1. Ca2CdZnS4 (Pmm2): r2SCAN E_form -1.45 eV/atom
2. Mo₂CoNi (I4/mmm, No. 139): PBEsol+DMFT maximum long-time d-shell magnetic moment in the paramagnetic phase 0.444 Bohr magnetons, maximum short-time (τ = 0) d-shell moment 1.753 Bohr magnetons, quasiparticle mass enhancement factor m*/m_b 1.575
3. Ti₂Ta₂NbWCo₂ (P4̄m2, No. 115), SL with (m, n) = (1, 1): PET-OMat-S (machine-learned potential) E_form -0.10 eV/atom
4. PtGe₂ (platinum digermanide) (Fm3̄m, No. 225): PET-OMAD-S (machine-learned potential) polycrystalline shear modulus in the Voigt-Reuss-Hill approximation 10.15 GPa, Young's modulus (Voigt–Reuss–Hill average) 29.65 GPa, c11 141.6 GPa, c12 117.8 GPa, c44 9.11 GPa, highest Γ-point phonon frequency of the simulation cell 169.7 1/cm
5. Rb2MnBr4 (I4/mmm): PBEsol (remark: not the ground state) maximum site-projected spin moment 4.397 Bohr magnetons, MAE per atom (> 0 for easy axis) -0.020 meV/atom, magnetocrystalline anisotropy constant K (K > 0 for an easy axis) -0.097 MJ/m³, element-resolved orbital moment for the most magnetic element 0.009 Bohr magnetons
6. tetragonal silicon disulfide (I4̄2d, No. 122): r2SCAN E_form -0.76 eV/atom [measured: SiS2 (Ibam): formation enthalpy -0.88 eV/atom (298 K, thermochemical tables)]
7. IrIn₂Sn₂ (P4/nbm, No. 125), SL with (m, n) = (2, 2): PBEsol mean atomic volume 23.2 Å^3/atom
8. Rb2CuAuC4 (P4/mmm), 1 + 1 superlattice: AM05 hole effective mass m_h* harmonically averaged over directions 0.854 mₑ, polycrystalline shear modulus in the Voigt-Reuss-Hill approximation 15.67 GPa, Young's modulus (Voigt–Reuss–Hill average) 40.37 GPa, c11 24.11 GPa, c12 11.06 GPa, c13 0.52 GPa
9. YPd₂SiP (I4mm, No. 107): r2SCAN E_form -1.05 eV/atom
10. SrCdBiH (P4/nmm, No. 129): HSE06 absorption edge at α = 10 μm⁻¹ 2.047 eV, reflectivity R(λ = 589 nm) 40.97 %, optical constant k at λ = 589 nm 0.537, refractive index at 193 nm 0.921, optical constant k at λ = 193 nm 1.904
11. VPdAu (Pmmm, No. 47), SL with (m, n) = (1, 1): r2SCAN density of electronic states g(E) within roughly 0.4 eV on either side of the Fermi level 0.790 states/eV per atom
12. hcp niobium: LDA density of electronic states g(E) within roughly 0.4 eV on either side of the Fermi level 1.292 states/eV per atom
13. LaYRh₂In₄ (C2/m, No. 12), SL with (m, n) = (2, 2): PET-OMat-S (machine-learned potential) polycrystalline shear modulus in the Voigt-Reuss-Hill approximation 27.12 GPa, Young's modulus (Voigt–Reuss–Hill average) 73.20 GPa, VRH Poisson's ratio 0.349, polycrystalline longitudinal sound velocity 3.804 km s⁻¹, aggregate shear-wave velocity V_S 1.830 km s⁻¹, Debye temperature from elastic constants 215.7 K
14. Ta₃Nb₃GaPt (R3, No. 146), SL with (m, n) = (1, 1): PBEsol density of electronic states g(E) within roughly 0.4 eV on either side of the Fermi level 1.125 states/eV per atom
15. PdAu (Fd3̄m, No. 227), SL with (m, n) = (2, 2): LDA mean atomic volume 15.5 Å^3/atom
16. Ti2Mo2S5Se3 (Cm): r²SCAN+D3(BJ) a 24.42 Å, b-axis length 3.276 Å, c-axis length 5.760 Å, theoretical density 4.946 g/cm^3, average distance from each atom to its closest neighbor 2.433 Å, conventional-cell β 93.78 deg
17. Hf₂CuPd (Pmm2, No. 25), SL with (m, n) = (3, 3): r2SCAN theoretical density 12.55 g/cm^3, average distance from each atom to its closest neighbor 2.706 Å, a 3.332 Å, b-axis length 9.953 Å, c-axis length 6.304 Å, average distance from Pd to its 14 nearest neighbors 3.007 Å
18. ScInN₂ (Cmmm, No. 65), SL with (m, n) = (1, 1): G0W0+BSE median photon energy of the optical transitions 5.666 eV
19. HfIr (P4/mmm, No. 123): r2SCAN calculated bandgap 0.00 eV
20. quaternary Heusler MnFeCoGa, SL with (m, n) = (1, 1): optB88-vdW total magnetic moment per atom 0.76 μ_B/atom [measured: MnFeCoGa (F-43m): saturation moment per atom 0.8025 μB (5 K, SQUID magnetometry)]
21. Rb₂MnBr₂Cl₂ (I4/mmm, No. 139), SL with (m, n) = (1, 1): PET-OMat-S (machine-learned potential) (remark: not the ground state) bulk modulus 17 GPa
22. V₂FeRu (Pmmm, No. 47), SL with (m, n) = (3, 3): PET-OMat-S (machine-learned potential) mean atomic volume 12.8 Å^3/atom
23. Ti₄CrWAl₄ (P4/m, No. 83): LDA total magnetic moment per atom 0.27 μ_B/atom
24. Ti₂ON (P6̄2m, No. 189), SL with (m, n) = (2, 2): r2SCAN theoretical density 5.005 g/cm^3, average distance from each atom to its closest neighbor 2.013 Å, a 5.048 Å, c-axis length 11.34 Å, average distance from O to its 5 nearest neighbors 2.102 Å, average distance from N to its 5 nearest neighbors 2.058 Å
25. Y₂Pt₄PbGe (P3̄m1, No. 164), SL with (m, n) = (1, 1): PET-OMat-S (machine-learned potential) Debye temperature from elastic constants 191.2 K
26. FeCoNi2 (P4/mmm): MACE-MPA-0 (machine-learned potential) bulk modulus 199 GPa
27. InSb2Se, sheet: r²SCAN+D4 E_form -0.16 eV/atom
28. Ta₅V₅Ru₂ (Pmmm, No. 47), SL with (m, n) = (1, 1): optB86b-vdW calculated bandgap 0.00 eV
29. Co₄Ni₄N (I4/mmm, No. 139), SL with (m, n) = (1, 1): SevenNet-l3i5 (machine-learned potential) polycrystalline shear modulus in the Voigt-Reuss-Hill approximation 93.32 GPa, Young's modulus (Voigt–Reuss–Hill average) 253.6 GPa, highest Γ-point phonon frequency of the simulation cell 683.4 1/cm, VRH Poisson's ratio 0.358, polycrystalline longitudinal sound velocity 7.006 km s⁻¹, aggregate shear-wave velocity V_S 3.290 km s⁻¹
30. AlY₃C (Pm3̄m, No. 221): HSE06 (remark: doubtful: it includes the strain energy of another functional's geometry) E_form -0.57 eV/atom
31. CuAgCd10 (P4/mmm), 2 + 2 superlattice: EV93 density of electronic states g(E) within roughly 0.4 eV on either side of the Fermi level 0.352 states/eV per atom
32. Ta₄Al₃Si₃ (P2/c, No. 13), SL with (m, n) = (2, 2): r2SCAN theoretical density 9.442 g/cm^3, average distance from each atom to its closest neighbor 2.622 Å, a 6.214 Å, b-axis length 7.422 Å, c-axis length 9.164 Å, conventional-cell β 132.3 deg